First-principles data

At the HSE06 level, the (11-20) surface of α-AlH₃ (8.8 Å film) shows a calculated band-gap energy of 3.3 eV. Experimentally, bulk AlH3 (R-3c) has an optical gap of 3.72 eV (powder, UV-vis diffuse reflectance absorption edge).

At the optB88-vdW level, an isolated sheet of WSeS (P-3m1, trigonal) (5 layers) shows a calculated band-gap energy of 0.8 eV. Experiment gives WSeS (P3m1) an optical gap of 1.9 eV (film, 1 layer, 0 K, photoluminescence).

At the PBE+D3(BJ) level, an isolated sheet of 3R-GaSe (4 layers) shows a calculated band-gap energy of 1.1 eV. In experiments on GaSe (R3m), the band gap is 2.3 eV (film, doped, 3 layers, 77 K, Scanning tunnelling spectroscopy).

According to r²SCAN+D3(BJ), a sheet of 4H-PbI2 (P63mc) (2 layers) has a calculated band-gap energy of 2.9 eV. In the lab, PbI2 (P63mc) shows an optical gap of 2.58 eV (nanostructure, 3 layers, 3 nm, 4 K, exciton photoluminescence peak wavelength).

According to HSE03, LaSi₂NbO₈ (I-4m2, tetragonal) has a calculated band-gap energy of 3.4 eV.

At the PBEsol level, LiMgPtSn (F-43m, cubic) shows a calculated band-gap energy of 0.0 eV.

According to LDA, Sc₂Ge₂S₅ (P-3m1, trigonal) has a calculated band-gap energy of 0.9 eV.

According to WC, BaSrTa₂N₂O₄ (I-42m, tetragonal) has a calculated band-gap energy of 0.4 eV. As measured, BaSrTa2N2O4 (alloy, Pm-3m) has a band gap of 1.95 eV (diffuse reflectance).

At the PBE level, Zr₂TaNb₂N₅ (Imm2, orthorhombic) shows a calculated band-gap energy of 0.0 eV.

At the HSE06@PBE level, Zn₃S₂Se (Imm2, orthorhombic) shows a calculated band-gap energy of 2.8 eV.

At the HSE06@PBE level, Cs2CaSnBr6 (P4/mmm) shows a calculated band-gap energy of 1.8 eV.

According to PBEsol, the (010) surface of orthorhombic KCNS (9.9 Å film) has a calculated band-gap energy of 4.2 eV.

At the HSE06 level, the (110) surface of Pb₄SSe₃ (P4/mmm, tetragonal) (9.1 Å film) shows a calculated band-gap energy of 1.3 eV.

At the r2SCAN level, the (10-10) surface of HfNb₂Zr₃C₃N₃ (P31m, trigonal) (4.8 Å film) shows a calculated band-gap energy of 0.0 eV.

According to PBE, Ag₂PbHfSe₄ (C2, monoclinic) has a calculated band-gap energy of 1.4 eV.

At the PW91 level, the (11-20) surface of WC-type MoP (8.1 Å film) shows a calculated band-gap energy of 0.0 eV. As measured, bulk MoP (P-6m2) has a band gap of 0 eV (a metal, no gap).

According to RPBE, the (001) surface of FeSi-type RuSi (9.5 Å film) has a calculated band-gap energy of 0.0 eV. When bulk RuSi (P213) is measured, the band gap is 0.26 eV (electrical transport).

According to PBEsol, PdPtS₂ (P2/m, monoclinic) has a calculated band-gap energy of 0.0 eV.

At the GLLB-SC level, Ga₃As₂P (I-4m2, tetragonal) shows a calculated band-gap energy of 1.6 eV.

At the HSE06 level, Al2TaNbO8 (Cm) shows a calculated band-gap energy of 4.6 eV.

At the WC level, the (111) surface of Cr (Im-3m, cubic) (11.4 Å film) shows a calculated band-gap energy of 0.0 eV. Measurements on bulk Cr (Im-3m) find a band gap of 0 eV (a metal, no gap).

At the PBEsol level, the (010) surface of SnGe3Te4 (Cm) (6.3 Å film) shows a calculated band-gap energy of 0.3 eV.

According to HSE06@PBE, an isolated sheet of alpha-HgI₂ (5 layers) has a calculated band-gap energy of 2.2 eV. When bulk HgI2 (tetragonal, P42/nmc) is measured, the band gap is 2.13 eV (300 K, direct).

According to r2SCAN, SnGe₄C₅ (F222, orthorhombic) has a calculated band-gap energy of 1.7 eV.

According to PBE, the (11-20) surface of GaAl3N3P (P3m1) (8.2 Å film) has a calculated band-gap energy of 1.0 eV.

According to HSEsol, NbTe₄ (P4/mcc, tetragonal) has a calculated band-gap energy of 0.0 eV. Experimentally, it has a band gap of 0 eV (metallic, no gap).

According to HSE06, CuAu-I ordered InGaAs₂ (P-4m2, tetragonal) has a calculated band-gap energy of 0.7 eV. Measurements on Ga0.5In0.5As (alloy, F-43m) find a band gap of 0.75 eV.

At the LDA (VWN) level, RbSrCl₃ (Cmcm, orthorhombic) shows a calculated band-gap energy of 4.7 eV.

At the PBEsol level, the (010) surface of FeCoNi (Imm2, orthorhombic) (5.3 Å film) shows a calculated band-gap energy of 0.0 eV.

At the LAK level, pyrochlore La₂Zr₂O₇ shows a calculated band-gap energy of 4.7 eV.

At the PBEsol level, CoPdGe₂ (Pmn2₁, orthorhombic) shows a calculated band-gap energy of 0.0 eV.

At the PBEsol level, TaW₂Ru₉ (P-3m1, trigonal) shows a calculated band-gap energy of 0.0 eV.